First-principles data

Compound; Space group; System; Theory; Remark; Theoretical E_gap [eV]; experimental value
PbLa2TiO6; R-3; -; r²SCAN0; -; 4.2; -
ZnPdTi₂; P4/mmm, No. 123; (001) biaxial strain, ε = -1%; GGA-PBE; -; 0.0; -
Cu2SSe; P3m1; at 5 GPa; GGA-PBEsol; -; 0.0; -
NiPtHf₂Ge₂; P-4m2, No. 115; -; GW (G0W0 from PBE); -; 0.7; -
Al₂NP; Amm2, No. 38; -; vdW-DF-C09; -; 0.0; -
MgZnSSe; P3m1; -; GW (G0W0 from PBE); -; 2.8; -
KLiBr₂; P4/mmm, No. 123; with the lattice vectors of LiTlBr₂; HSE06@PBE; -; 4.0; -
BaSb₂O₆ (barium antimonate); P-31m, No. 162; (11-20) biaxial strain, ε = -2.4%; HSE06@PBE; -; 4.7; -
ZnTlY₃P₄; P-43m, No. 215; (001) biaxial strain, ε = -1.6%; HSE06@PBE; -; 1.4; -
InBN2; R3m; -; PBE0@PBE; -; 2.4; -
AuK₅O₂I₂; Pbam, No. 55; at p = 1 GPa; PBE0; -; 4.4; -
AlGaLi₂O₄; C2/m, No. 12; (001) biaxial strain, ε = +2%; GLLB-SC; -; 7.3; -
AlInO₃; P6₃/mmc, No. 194; (10-10) biaxial strain, ε = -1%; r2SCAN meta-GGA; -; 3.1; -
Al₄PSb₃; P-4m2, No. 115; +1.5% [001]/[110] shear strain; HSE06@PBE; -; 1.4; -
hexagonal GST-147; -; (0001) in-plane biaxial strain of +2%, no out-of-plane cell relaxation; HSE06@PBE; doubtful: the step to a band edge, which was taken from another method's bands, may not hold here; 0.3; GeSb4Te7 (amorphous): optical gap 0.5 eV (film, optical transmission)
Ni₃ZrGeSi₃; Pm, No. 6; with the lattice vectors of TiNi₃GeSi₃; GGA-PBEsol; -; 0.0; -
Ti3Mo3C2O4; P-3m1; on the lattice of Ti3Mo3C2N4; r2SCAN meta-GGA; -; 0.0; -
Al₆As₅Sb; P1, No. 1; with the lattice vectors of Ga₆As₅Sb; HSEsol; -; 1.8; -
WSSe; P-3m1; +1.5% uniaxial strain along [11-20]; B3LYP; -; 1.7; WSSe (P3m1): optical gap 1.9 eV (film, 1 layer, 0 K, photoluminescence)
KMnP; P4/nmm; at 8 GPa; DFT-LDA; not the ground state; 0.0; -
Nb₂ZrHfN₄; Pmmm, No. 47; (100) biaxial strain, ε = +2.25%; GGA-PBEsol; -; 0.0; -
Ga₂SeS; P3m1, No. 156; at p = 4.5 GPa; PBE0; -; 2.3; -
Ca₃Zn₆As₃BiP₂; P31m, No. 157; under uniaxial strain of -0.8% in the [11-20] direction; GGA-PBE; -; 0.3; -
CoGe2TeO6; Fm-3m; -; revTPSS; -; 0.0; -
In₆PAs₅; P3m1, No. 156; (0001) biaxial strain, ε = +1.2%; HSE06 hybrid DFT; -; 0.4; -
Al₂LuYO₆; P-3m1, No. 164; (10-10) biaxial strain, ε = -1%; mBJ; -; 5.6; -
Zr₂AlHgO₆; Pmm2, No. 25; at p = 5 GPa; GGA-PBEsol; -; 0.0; -
SnSSe; -; atomically thin sheet; HSEsol; -; 1.6; -
Bi2Br3I3; -; sheet, +4.8% uniaxial strain in its plane, at right angles to a shortest lattice vector; r2SCAN meta-GGA; -; 2.9; -
TaS₂ (tantalum disulfide); -; atomically thin sheet; HSE06 hybrid DFT; -; 0.0; -
SnCdSb₂; R3m, No. 160; (0001) biaxial strain, ε = -3%; GGA-PBEsol; -; 0.0; -
GeTe (germanium telluride); -; atomically thin sheet; HSE06@PBE; -; 1.1; -